{"compound": "GdMn4In4Al4", "space_group": "I4/mmm", "method": "PBE+U", "largest on-site spin moment [μB]": 7.000}
{"compound": "In2AsSb", "space_group": "Pmm2", "method": "PBEsol", "enthalpy of formation [eV/atom]": 0.02}
{"compound": "HfSi5N8", "space_group": "I-4", "method": "PET-OMat-S (machine-learned potential)", "enthalpy of formation [eV/atom]": -1.05}
{"compound": "Ru3PtNi8", "space_group": "C2/m", "method": "PBE", "DOS near EF (about ±0.4 eV) [states/eV per atom]": 1.741}
{"compound": "PtRu3GeSi3", "space_group": "Pm", "method": "r2SCAN+rVV10", "enthalpy of formation [eV/atom]": -0.56}
{"compound": "Cd3Zn3S5Te", "space_group": "P3m1", "method": "Stillinger-Weber (force field)", "volume per atom [Å³ per atom]": 23.4}
{"compound": "Nb6CP5", "space_group": "P2/m", "method": "LDA", "DOS near EF (about ±0.4 eV) [states/eV per atom]": 0.583}
{"compound": "YGaTe2H2", "space_group": "Pmm2", "method": "PBE", "remark": "doubtful: it includes the strain energy of another functional's geometry", "enthalpy of formation [eV/atom]": -0.36}
{"compound": "chair graphane (CH)", "system": "strained +1.5% in shear between [11-20] and [1-100]", "method": "GW (G₀W₀@PBE)", "computed band-gap energy [eV]": 5.66}
{"compound": "Ge3Sb2Se3Te3", "space_group": "C2/m", "system": "(001) biaxial strain, ε = +0.8%", "method": "LDA", "DOS near EF (about ±0.4 eV) [states/eV per atom]": 0.296, "total energy per atom referenced to zero strain [meV atom⁻¹]": 1.185, "mean in-plane normal stress in the tension-positive convention [GPa]": 0.863}
{"compound": "Se", "space_group": "P3121", "system": "(0001) biaxial strain, ε = +1%", "method": "LDA", "total energy per atom referenced to zero strain [meV atom⁻¹]": 0.400, "mean in-plane normal stress in the tension-positive convention [GPa]": 0.423}
{"compound": "AgGaOS", "space_group": "P3m1", "method": "MACE-MPA-0 (machine-learned potential)", "lowest zone-centre optic mode frequency (negative when imaginary) [cm-1]": -25.13}
{"compound": "MgCdTe2", "space_group": "P3m1", "system": "pressure: 2 GPa", "method": "SevenNet-l3i5 (machine-learned potential)", "volume per atom [Å³ per atom]": 33.7}
{"compound": "monoclinic Na2CO3", "system": "(001) biaxial strain, ε = -2.4%", "method": "PBE", "remark": "without LO-TO splitting", "top zone-centre optical mode [cm-1]": 1423, "measured": "Na2CO3 (C2/m): highest zone-centre phonon = 1425 cm⁻¹ (film, 80 K, infrared absorption)"}
{"compound": "BaSrZr2O6", "space_group": "Cmcm", "system": "(001) biaxial strain, ε = +1.6%", "method": "rigid-ion Morse (force field)", "total energy per atom referenced to zero strain [meV atom⁻¹]": 8.561, "mean in-plane normal stress in the tension-positive convention [GPa]": 5.818}
{"compound": "CuInCl4", "space_group": "Cmmm", "system": "pressure: 6 GPa", "method": "RPBE", "volume per atom [Å³ per atom]": 22.3}
{"compound": "K2Ca2AsSb", "space_group": "P4mm", "method": "LDA", "second-order elastic constant C33 [GPa]": 39.11, "second-order elastic constant C44 [GPa]": 6.52, "Poisson's ratio from the Hill-averaged bulk and shear moduli": 0.295, "isotropic aggregate VP [km s⁻¹]": 3.587, "isotropic aggregate VS [km s⁻¹]": 1.935, "elastic-constant Debye temperature TD [K]": 198.9}
{"compound": "In2GaNAs2", "space_group": "P3m1", "method": "r2SCAN", "DOS near EF (about ±0.2 eV) [states/eV per atom]": 0.096}
{"compound": "dhcp Pd", "system": "(0001) in-plane biaxial strain of +3%, no out-of-plane cell relaxation", "method": "PET-OMat-S (machine-learned potential)", "lowest zone-centre optic mode frequency (negative when imaginary) [cm-1]": 50.03}
{"compound": "rutile-type NiF2", "method": "PBE", "remark": "doubtful: it relaxed to a cell whose proportions differ from the given one's by over 8%", "volume per atom [Å³ per atom]": 11.5, "measured": "volume = 11.11 Å³/atom (diffraction)"}
{"compound": "Na2PtH4", "space_group": "I4/mmm", "system": "+1.5% biaxial strain in the (100) plane", "method": "PBEsol", "computed min. direct gap [eV]": 2.043}
{"compound": "Hf3Zr2C4N", "space_group": "R3m", "method": "vdW-DF", "DOS near EF (about ±0.2 eV) [states/eV per atom]": 0.157}
{"compound": "ScInN2", "space_group": "R-3m", "method": "LDA", "volume per atom [Å³ per atom]": 11.6}
{"compound": "Ta2Zr3Al", "space_group": "R32", "method": "PET-OMat-S (machine-learned potential)", "enthalpy of formation [eV/atom]": 0.06}